First-principles data

1. orthorhombic Eu₂Pd₅AuH (No. 47): DFT (r2SCAN) V/N 16 Å3/atom
2. hexagonal CsSiBO₄ (No. 186): DFT (PBE) V/N 13 Å3/atom
3. rhombohedral AuScO₂ (No. 166): r2SCAN+rVV10 V/N 14 Å3/atom
4. rhombohedral WSe₃Br₆ (No. 148): r2SCAN+rVV10 V/N 31 Å3/atom
5. orthorhombic cobalt arsenide sulfide (CoAsS) (No. 31): DFT (PBE) V/N 15 Å3/atom; vs experiment: CoAsS (Pca21): volume 14.51 Å³/atom (diffraction)
6. hexagonal CsRbSc₂Cl₆ (No. 194): r2SCAN+rVV10 V/N 27 Å3/atom
7. monoclinic KN(NH₂) (No. 12): DFT (r2SCAN) V/N 16 Å3/atom
8. Mn2NiAuSb2 (P-4m2): DFT (r2SCAN) V/N 19 Å3/atom
9. orthorhombic rubidium trichlorostannate (RbSnCl₃) (No. 62): r2SCAN+rVV10 V/N 31 Å3/atom
10. monoclinic Li₃Mn₇Cu₃P₇ (No. 8): DFT (r2SCAN) V/N 16 Å3/atom
11. Co5O8 (F-43m): DFT (PBE) V/N 10 Å3/atom
12. rhombohedral Ni₂InSbO₆ (No. 146): DFT (r2SCAN) V/N 11 Å3/atom
13. Ag2SiSe3 (Cc): HSEsol V/N 23 Å3/atom
14. Ba3SiO5 (I4/mcm): DFT (r2SCAN) V/N 17 Å3/atom; vs experiment: volume 16.62 Å³/atom (diffraction)
15. cubic SrPtSi (No. 198): DFT (PBE) V/N 23 Å3/atom
16. triclinic K₁₀Cu₃O₇ (No. 1): DFT (r2SCAN) V/N 22 Å3/atom